Simulation summary

Formula; Symmetry; System; Functional; Remark; Result; measured
wurtzite cadmium(II) telluride; -; -; LDA; -; average volume per atom 32.6 Å³ per atom; CdTe (F-43m): volume 34.01 Å³/atom (diffraction)
Cs3RbLi2In2Cl12; R3m; -; PBEsol; -; average volume per atom 27.1 Å³ per atom; -
Ge2SnN4; Pm; -; LAK; -; electron band mass 0.22 m_e; -
In3GaAl2N6; P3m1; -; PBEsol; doubtful: the gap is so narrow that the bands may be inverted; mh* (harmonic average over directions) 0.280 m_e; -
GeSiN2O; Cm; -0.5% (001) biaxial strain; LDA; -; electron band mass 0.46 m_e; -
Cs5RbBr6; P2/m; -2.4% [100] uniaxial strain; PBE; -; "strain energy per atom 1.400 meV/atom; applied uniaxial stress (σ > 0 for tension) -0.438 GPa"; -
3R-moly disulfide; R3m; -; LDA; -; theoretical Eg (direct) 1.770 eV; -
LuScTa2O8; P2; -2% [001] uniaxial strain; PBE; -; theoretical Eg (direct) 4.159 eV; -
MnZn3; P63/mmc; -; PBEsol; -; net magnetic moment μ 0.72 μB per atom; -
MnFe2Pt3Ni6; Pmm2; +3.6% (100) biaxial strain; LAK; -; net magnetic moment μ 1.35 μB per atom; -
molybdenum (Mo); Im-3m; initial structure: Fmmm; revTPSS; -; "electronic DOS in a window of about ±0.2 eV centered on the Fermi energy 0.597 states/eV per atom; avg. Fermi velocity vF 7.935 10⁵ m/s; energy relative to the body-centred cubic (bcc) structure 0.02 meV/atom"; -
Cu2InGaO4; P-3m1; -; r2SCAN; -; bulk modulus B 152 GPa; -
Mg3PAs; Cmme; -; HSE06; -; theoretical Eg (direct) 1.283 eV; -
rock-salt calcium monotelluride; -; at 0.5 GPa; r2SCAN+D4; without LO-TO splitting; maximum zone-center phonon frequency (no LO-TO splitting) 166 cm^-1; -
CdHgZnS3; Imm2; -; PET-OMAD-S (machine-learned potential); -; formation energy -0.53 eV atom⁻¹; -
HfPtSSe3; P3m1; -; PBE+D3(BJ); -; average volume per atom 22.0 Å³ per atom; -
Y4CoPt6Ga6; Im-3m; -; PBE; -; net magnetic moment μ 0.00 μB per atom; -
manganese monoselenide (MnSe); Fm-3m; -; r2SCAN; not the ground state; net magnetic moment μ 2.50 μB per atom; -
In2Al4NSb5; P3m1; -; PBEsol; -; formation energy 0.04 eV atom⁻¹; -
AuCu5Sn4Bi2; Cm; -2.25% (001) biaxial strain; SCAN; -; electronic DOS in a window of about ±0.4 eV centered on the Fermi energy 0.363 states/eV per atom; -
In2PAs; Pmn21; -; PET-OMat-S+D3(BJ) (machine-learned potential); -; formation energy -0.17 eV atom⁻¹; -
Ti2V2Si3Ge; Pmmm; -; PET-OMat-S (machine-learned potential); -; "GH 49.43 GPa; Hill-averaged Young's modulus 132.8 GPa; ν (Hill average) 0.344; polycrystalline longitudinal sound velocity 6.332 km/s; isotropic aggregate VS 3.090 km/s; Debye temperature from elastic constants 426.6 K"; -
NaCl-type gallium monoarsenide; -; -; PBE+D3(BJ); without LO-TO splitting; maximum zone-center phonon frequency (no LO-TO splitting) 130 cm^-1; GaAs (F-43m): highest zone-centre phonon 269 cm⁻¹ (far-infrared ellipsometry)
NaScMn2O6; I-42m; -; PBEsol; not the ground state; net magnetic moment μ 0.60 μB per atom; -